Computed values

Compound	Space group	System	measured	Method	Remark	Result
ordered Ge0.25Si0.75	R-3	-	-	r²SCAN	-	unit-cell edge length a 9.510 angstrom; length of lattice vector c 5.809 angstrom; crystal density 3.436 g/cm^3; nearest-neighbor distance averaged over all atoms 2.345 angstrom; shortest center-to-vertex distance in the Si coordination polyhedron 2.317 angstrom; d_max from Si to its first coordination shell 2.446 angstrom
ordered AlP0.6As0.4	R3m	-1.2% biaxial strain in the (0001) plane	-	r²SCAN	-	unit-cell edge length a 3.879 angstrom; length of lattice vector c 48.38 angstrom; crystal density 2.983 g/cm^3; nearest-neighbor distance averaged over all atoms 2.378 angstrom; shortest center-to-vertex distance in the As coordination polyhedron 2.409 angstrom; d_max from As to its first coordination shell 2.450 angstrom
MgSi	P21/m	-	-	r²SCAN	-	unit-cell edge length a 4.428 angstrom; b-axis length 3.621 angstrom; length of lattice vector c 5.120 angstrom; crystal density 2.284 g/cm^3; nearest-neighbor distance averaged over all atoms 2.536 angstrom; conventional unit cell angle β 111.9 °
CdHgZn2Te4	P3m1	-	-	HSE06	-	unit-cell edge length a 4.480 angstrom; length of lattice vector c 14.80 angstrom; crystal density 6.160 g/cm^3; nearest-neighbor distance averaged over all atoms 2.726 angstrom
MnNiO2	Cmmm	at 8 GPa	-	PBEsol	-	unit-cell edge length a 5.908 angstrom; b-axis length 8.242 angstrom; length of lattice vector c 2.957 angstrom; crystal density 6.718 g/cm^3; (V − V0)/V0 -4.242 %
hcp Ru	P63/mmc	-	a = 2.706, c = 4.282 Å (polycrystal, X-ray diffraction), density 12.3 g/cm³ (hexagonal, 298 K)	r²SCAN	-	unit-cell edge length a 2.706 angstrom; length of lattice vector c 4.271 angstrom; crystal density 12.39 g/cm^3; nearest-neighbor distance averaged over all atoms 2.646 angstrom
FeSi2	P4/mmm	-2% uniaxial strain along [001]	unstrained FeSi2 (ferdisilicite, tetragonal, P4/mmm): density 5.05 g/cm³ (X-ray density); unstrained FeSi2 (tetragonal, P4/mmm): a = 2.684, c = 5.128 Å	r²SCAN	-	unit-cell edge length a 2.692 angstrom; length of lattice vector c 5.006 angstrom; crystal density 5.126 g/cm^3; nearest-neighbor distance averaged over all atoms 2.310 angstrom; shortest center-to-vertex distance in the Fe coordination polyhedron 2.336 angstrom; d_max from Fe to its first coordination shell 2.336 angstrom
VPd3	R-3m	-	-	r²SCAN	-	unit-cell edge length a 5.485 angstrom; length of lattice vector c 6.720 angstrom; crystal density 10.54 g/cm^3; nearest-neighbor distance averaged over all atoms 2.742 angstrom; mean nearest-neighbour (NN) distance of vanadium for a coordination number of 12 2.743 angstrom
TiWC	P31m	-	-	r²SCAN	-	unit-cell edge length a 5.206 angstrom; length of lattice vector c 4.790 angstrom; crystal density 10.80 g/cm^3; nearest-neighbor distance averaged over all atoms 2.107 angstrom
ScPt2Zn	P4/mmm	-	-	r²SCAN	-	unit-cell edge length a 3.327 angstrom; length of lattice vector c 5.745 angstrom; crystal density 13.07 g/cm^3; nearest-neighbor distance averaged over all atoms 2.740 angstrom
HfTi2V6Mn3	Immm	-2.4% biaxial strain in the (001) plane	-	r²SCAN	-	unit-cell edge length a 4.106 angstrom; b-axis length 8.501 angstrom; length of lattice vector c 9.086 angstrom; crystal density 7.799 g/cm^3; nearest-neighbor distance averaged over all atoms 2.482 angstrom; shortest center-to-vertex distance in the Ti coordination polyhedron 2.528 angstrom
In3Ga4P6As	R3m	+1.5% biaxial strain in the (0001) plane	-	HSE06	-	unit-cell edge length a 4.077 angstrom; length of lattice vector c 68.65 angstrom; crystal density 4.457 g/cm^3; nearest-neighbor distance averaged over all atoms 2.427 angstrom; shortest center-to-vertex distance in the As coordination polyhedron 2.487 angstrom; d_max from As to its first coordination shell 2.637 angstrom
In2Ga3P3As2	R3m	+0.5% biaxial strain in the (11-20) plane	-	r²SCAN	-	unit-cell edge length a 4.051 angstrom; length of lattice vector c 50.00 angstrom; crystal density 4.797 g/cm^3; nearest-neighbor distance averaged over all atoms 2.435 angstrom; shortest center-to-vertex distance in the As coordination polyhedron 2.445 angstrom; d_max from As to its first coordination shell 2.647 angstrom
Cl	P21/c	at 1.5 GPa	Cl2 (solid, Cmce) at ambient pressure: density 2.03 g/cm³ (solid state)	r²SCAN+D3(BJ)	-	unit-cell edge length a 3.736 angstrom; b-axis length 3.860 angstrom; length of lattice vector c 7.450 angstrom; crystal density 2.424 g/cm^3; nearest-neighbor distance averaged over all atoms 2.017 angstrom; shortest center-to-vertex distance in the Cl coordination polyhedron 2.017 angstrom
Mg2V2IBr7	Cm	-	-	r²SCAN+D3(BJ)	not the ground state	unit-cell edge length a 12.73 angstrom; b-axis length 7.697 angstrom; length of lattice vector c 9.168 angstrom; crystal density 4.272 g/cm^3; nearest-neighbor distance averaged over all atoms 2.661 angstrom; conventional unit cell angle β 133.6 °
Ca2RhCuGa	Imm2	-	-	r²SCAN	-	unit-cell edge length a 4.174 angstrom; b-axis length 9.015 angstrom; length of lattice vector c 5.452 angstrom; crystal density 5.121 g/cm^3; nearest-neighbor distance averaged over all atoms 2.713 angstrom; shortest center-to-vertex distance in the Ca coordination polyhedron 3.043 angstrom
SrHfO3	Cmcm	-	SrHfO3 (orthorhombic perovskite, Pnma): density 7.6 g/cm³	r²SCAN	-	unit-cell edge length a 8.130 angstrom; b-axis length 8.225 angstrom; length of lattice vector c 8.183 angstrom; crystal density 7.626 g/cm^3; nearest-neighbor distance averaged over all atoms 2.183 angstrom; shortest center-to-vertex distance in the Hf coordination polyhedron 2.077 angstrom
Ba2LaTaO6	C2/m	-	-	r²SCAN	-	unit-cell edge length a 10.53 angstrom; b-axis length 6.094 angstrom; length of lattice vector c 6.169 angstrom; crystal density 7.083 g/cm^3; nearest-neighbor distance averaged over all atoms 2.180 angstrom; conventional unit cell angle β 125.1 °
Ge7C3	Imm2	-	-	r²SCAN	-	unit-cell edge length a 3.519 angstrom; b-axis length 3.548 angstrom; length of lattice vector c 25.34 angstrom; crystal density 5.716 g/cm^3; nearest-neighbor distance averaged over all atoms 2.119 angstrom
Pb3Sn3S4Se2	P3m1	+2% uniaxial strain along [0001]	-	r²SCAN	-	unit-cell edge length a 4.186 angstrom; length of lattice vector c 21.33 angstrom; crystal density 6.482 g/cm^3; nearest-neighbor distance averaged over all atoms 2.865 angstrom; shortest center-to-vertex distance in the Pb coordination polyhedron 2.862 angstrom; d_max from Pb to its first coordination shell 3.175 angstrom
monoclinic Cu2GeS3	-	-	a = 5.3 Å (on the paper's own axes), density 4.36 g/cm³	r²SCAN	-	unit-cell edge length a 6.423 angstrom; b-axis length 11.21 angstrom; length of lattice vector c 6.444 angstrom; crystal density 4.481 g/cm^3; nearest-neighbor distance averaged over all atoms 2.247 angstrom; conventional unit cell angle β 109.0 °
TiSi2C3	P3m1	-2% uniaxial strain along [0001]	-	r²SCAN	-	unit-cell edge length a 3.158 angstrom; length of lattice vector c 7.711 angstrom; crystal density 3.493 g/cm^3; nearest-neighbor distance averaged over all atoms 1.895 angstrom; shortest center-to-vertex distance in the C coordination polyhedron 1.857 angstrom; d_max from C to its first coordination shell 2.049 angstrom
BaPtInSn2	Imm2	-	-	r²SCAN	-	unit-cell edge length a 4.808 angstrom; b-axis length 4.954 angstrom; length of lattice vector c 11.38 angstrom; crystal density 8.393 g/cm^3; nearest-neighbor distance averaged over all atoms 2.850 angstrom; shortest center-to-vertex distance in the In coordination polyhedron 2.721 angstrom
ordered AgBr0.2I0.8	I4/mmm	-2% biaxial strain in the (110) plane	-	r²SCAN	-	unit-cell edge length a 4.306 angstrom; length of lattice vector c 29.57 angstrom; crystal density 6.832 g/cm^3; nearest-neighbor distance averaged over all atoms 2.905 angstrom; shortest center-to-vertex distance in the Br coordination polyhedron 2.839 angstrom; d_max from Br to its first coordination shell 3.109 angstrom
TiHfSSe3	P3m1	at 1 GPa	-	r²SCAN+rVV10	-	unit-cell edge length a 3.607 angstrom; length of lattice vector c 11.90 angstrom; crystal density 6.134 g/cm^3; nearest-neighbor distance averaged over all atoms 2.562 angstrom; shortest center-to-vertex distance in the Se coordination polyhedron 2.560 angstrom; d_max from Se to its first coordination shell 2.648 angstrom
Ti3Ir2CuGaAl2	Amm2	-	-	r²SCAN	-	unit-cell edge length a 2.987 angstrom; b-axis length 12.41 angstrom; length of lattice vector c 7.186 angstrom; crystal density 8.920 g/cm^3; nearest-neighbor distance averaged over all atoms 2.572 angstrom
VNi6Bi	P4/mmm	-1% biaxial strain in the (001) plane	-	r²SCAN	-	unit-cell edge length a 3.622 angstrom; length of lattice vector c 7.417 angstrom; crystal density 10.44 g/cm^3; nearest-neighbor distance averaged over all atoms 2.480 angstrom; shortest center-to-vertex distance in the Bi coordination polyhedron 2.561 angstrom; d_max from Bi to its first coordination shell 2.739 angstrom
ordered In0.75Ga0.25N	I-42m	+2% biaxial strain in the (001) plane	-	r²SCAN	-	unit-cell edge length a 4.981 angstrom; length of lattice vector c 9.460 angstrom; crystal density 6.654 g/cm^3; nearest-neighbor distance averaged over all atoms 2.050 angstrom; shortest center-to-vertex distance in the In coordination polyhedron 2.166 angstrom; d_max from In to its first coordination shell 2.188 angstrom
BaSrBiSbO6	R3	-	-	HSE06	-	unit-cell edge length a 6.034 angstrom; length of lattice vector c 14.47 angstrom; crystal density 7.117 g/cm^3; nearest-neighbor distance averaged over all atoms 2.148 angstrom
BeZnSe2	P-4m2	+2% uniaxial strain along [001]	-	r²SCAN	-	unit-cell edge length a 3.790 angstrom; length of lattice vector c 5.575 angstrom; crystal density 4.817 g/cm^3; nearest-neighbor distance averaged over all atoms 2.314 angstrom; shortest center-to-vertex distance in the Zn coordination polyhedron 2.437 angstrom; d_max from Zn to its first coordination shell 2.437 angstrom
montroydite (HgO)	Pnma	-2% biaxial strain in the (001) plane	HgO (Pnma): a = 6.612, b = 5.52, c = 3.521 Å (on the paper's own axes); unstrained HgO (montroydite, Pnma): density 11.1 g/cm³	HSE06+D3	-	unit-cell edge length a 6.515 angstrom; b-axis length 5.602 angstrom; length of lattice vector c 3.698 angstrom; crystal density 10.66 g/cm^3; nearest-neighbor distance averaged over all atoms 2.029 angstrom; shortest center-to-vertex distance in the Hg coordination polyhedron 2.029 angstrom
ordered MgS0.5Se0.5	I-42d	-3% biaxial strain in the (001) plane	-	r²SCAN	-	unit-cell edge length a 5.624 angstrom; length of lattice vector c 12.02 angstrom; crystal density 2.788 g/cm^3; nearest-neighbor distance averaged over all atoms 2.468 angstrom; shortest center-to-vertex distance in the Mg coordination polyhedron 2.442 angstrom; d_max from Mg to its first coordination shell 2.545 angstrom